Task: estimate the GGA-PBEsol result for Ba2CaWO6 (C2/m) (remark: without LO-TO splitting).
Answer: highest-frequency Γ mode without LO–TO splitting 814 cm⁻¹
In experiments on Ba2CaWO6 (I4/m), the highest zone-centre phonon is 834 cm⁻¹ (powder, Raman).

Task: estimate the GGA-PBEsol result for Mg$_{2}$Y$_{3}$Ag (P4/mmm) (remark: without LO-TO splitting).
Answer: highest-frequency Γ mode without LO–TO splitting 230 cm⁻¹

Q: What does SevenNet-l3i5 (machine-learned potential) give for Cu$_{3}$InC (Pm$\bar{3}$m) (cell parameters taken from Ni$_{3}$InC) (remark: without LO-TO splitting)?
A: The highest-frequency Γ mode without LO–TO splitting is 638 cm⁻¹.

Task: estimate the PET-MAD-S 1.6 (machine-learned potential) result for KNa$_{4}$Br$_{5}$ (R$\bar{3}$m) (cell parameters taken from KNa$_{4}$Cl$_{5}$) (remark: without LO-TO splitting).
Answer: highest-frequency Γ mode without LO–TO splitting 248 cm⁻¹

Q: What does optPBE-vdW give for In$_{2}$Ga$_{2}$PAs$_{3}$ (R3m) (remark: without LO-TO splitting)?
A: The highest-frequency Γ mode without LO–TO splitting is 302 cm⁻¹.

Task: estimate the MEAM (force field) result for Cr3Si-type V$_{3}$Pt (remark: without LO-TO splitting).
Answer: highest-frequency Γ mode without LO–TO splitting 269 cm⁻¹

Task: estimate the GGA-PBEsol result for CrC (Fm-3m) (+1.6% biaxial strain in the (110) plane) (remark: without LO-TO splitting).
Answer: highest-frequency Γ mode without LO–TO splitting 496 cm⁻¹

Q: What does HSE06 give for SrPbWMoO$_{8}$ (I$\bar{4}$) (remark: without LO-TO splitting)?
A: The highest-frequency Γ mode without LO–TO splitting is 951 cm⁻¹.

Q: What does HSE06 give for TaMoVCrC2 (P4mm) (remark: without LO-TO splitting)?
A: The highest-frequency Γ mode without LO–TO splitting is 727 cm⁻¹.

Q: What does PET-MAD-S 1.6 (machine-learned potential) give for Hf5Mo (Cmmm) (on the lattice of Ta5Mo) (remark: without LO-TO splitting)?
A: The highest-frequency Γ mode without LO–TO splitting is 218 cm⁻¹.

Task: estimate the SevenNet-l3i5 (machine-learned potential) result for MoPd3 (R-3m) (+6.75% shear strain between [1-100] and [11-20]) (remark: without LO-TO splitting).
Answer: highest-frequency Γ mode without LO–TO splitting 224 cm⁻¹

Task: estimate the HSE06 result for YScAsTe (R3m) (remark: without LO-TO splitting).
Answer: highest-frequency Γ mode without LO–TO splitting 251 cm⁻¹

Q: What does HISS give for FrAgF$_{5}$ (C2/m) (remark: without LO-TO splitting)?
A: The highest-frequency Γ mode without LO–TO splitting is 642 cm⁻¹.

Q: What does GGA-PBEsol give for Cr$_{5}$Al$_{4}$Si (P4/mmm) (remark: without LO-TO splitting)?
A: The highest-frequency Γ mode without LO–TO splitting is 342 cm⁻¹.

Q: What does PET-MAD-S 1.6 (machine-learned potential) give for Ta2SiC (Imm2) (on the lattice of W2SiC) (remark: without LO-TO splitting)?
A: The highest-frequency Γ mode without LO–TO splitting is 549 cm⁻¹.

Task: estimate the PET-MAD-S 1.6 (machine-learned potential) result for SrLaAu$_{2}$Sb$_{2}$ (P$\bar{3}$m1) (remark: without LO-TO splitting).
Answer: highest-frequency Γ mode without LO–TO splitting 147 cm⁻¹

Q: What does GGA-PBEsol give for AuAsO$_{2}$ (P2$_{1}$/m) (remark: without LO-TO splitting)?
A: The highest-frequency Γ mode without LO–TO splitting is 637 cm⁻¹.

Q: What does PET-OMAD-S+D3(BJ) (machine-learned potential) give for SbTe2 (C2/m) (remark: without LO-TO splitting)?
A: The highest-frequency Γ mode without LO–TO splitting is 166 cm⁻¹.

Task: estimate the Stillinger-Weber (force field) result for HgZn$_{4}$SeTe$_{4}$ (Cm) (under biaxial strain of -0.75% in the (001) plane) (remark: without LO-TO splitting).
Answer: highest-frequency Γ mode without LO–TO splitting 306 cm⁻¹

Task: estimate the HISS+SOC result for CsK4CuO2S (P4/mmm) (remark: without LO-TO splitting).
Answer: highest-frequency Γ mode without LO–TO splitting 650 cm⁻¹

Q: What does r²SCAN give for Ba$_{2}$Cd$_{6}$BiSb (Amm2) (cell parameters taken from Ba$_{2}$In$_{6}$BiSb) (remark: without LO-TO splitting)?
A: The highest-frequency Γ mode without LO–TO splitting is 123 cm⁻¹.

Q: What does GGA-PBEsol give for KLi$_{2}$F$_{3}$ (Immm) (remark: without LO-TO splitting)?
A: The highest-frequency Γ mode without LO–TO splitting is 471 cm⁻¹.

Q: What does GGA-PBEsol give for ScAg$_{2}$Ga (P4/mmm) (remark: without LO-TO splitting)?
A: The highest-frequency Γ mode without LO–TO splitting is 218 cm⁻¹.

Q: What does GGA-PBEsol give for Hg$_{5}$Sn$_{3}$Se$_{8}$ (R$\bar{3}$m) (remark: without LO-TO splitting)?
A: The highest-frequency Γ mode without LO–TO splitting is 155 cm⁻¹.

Task: estimate the MEAM (force field) result for hcp Fe (strained +1.5% in shear between [0001] and [1$\bar{1}$00]) (remark: without LO-TO splitting).
Answer: highest-frequency Γ mode without LO–TO splitting 258 cm⁻¹

Q: What does SevenNet-0+D3(BJ) (machine-learned potential) give for IrSnSe (P2$_{1}$/c) (remark: without LO-TO splitting)?
A: The highest-frequency Γ mode without LO–TO splitting is 238 cm⁻¹.

Task: estimate the GGA-PBEsol result for HgP$_{2}$ (P6$_{3}$/mmc) (remark: without LO-TO splitting).
Answer: highest-frequency Γ mode without LO–TO splitting 510 cm⁻¹

Task: estimate the r²SCAN result for RbK3Zn2As2H2 (Pm) (-3.6% uniaxial strain along [001]) (remark: without LO-TO splitting).
Answer: highest-frequency Γ mode without LO–TO splitting 1292 cm⁻¹

Task: estimate the GGA-PBEsol result for Mg$_{3}$ZnSe$_{2}$Te$_{2}$ (R3m) (remark: without LO-TO splitting).
Answer: highest-frequency Γ mode without LO–TO splitting 313 cm⁻¹

Task: estimate the SOGGA result for BaSi2 (P4332) (-1.2% biaxial strain in the (001) plane) (remark: without LO-TO splitting).
Answer: highest-frequency Γ mode without LO–TO splitting 393 cm⁻¹
Measurements on BaSi2 (orthorhombic, Pnma) find a highest zone-centre phonon of 486 cm⁻¹ (film, Raman microscopy).

Q: What does LC-ωPBE give for YScGa$_{2}$N$_{4}$ (P4mm) (remark: without LO-TO splitting)?
A: The highest-frequency Γ mode without LO–TO splitting is 864 cm⁻¹.

Task: estimate the GGA-PBEsol result for Cu$_{2}$CdSiSTe$_{2}$Se (Cm) (strained +1.2% in shear between [100] and [010]) (remark: without LO-TO splitting).
Answer: highest-frequency Γ mode without LO–TO splitting 428 cm⁻¹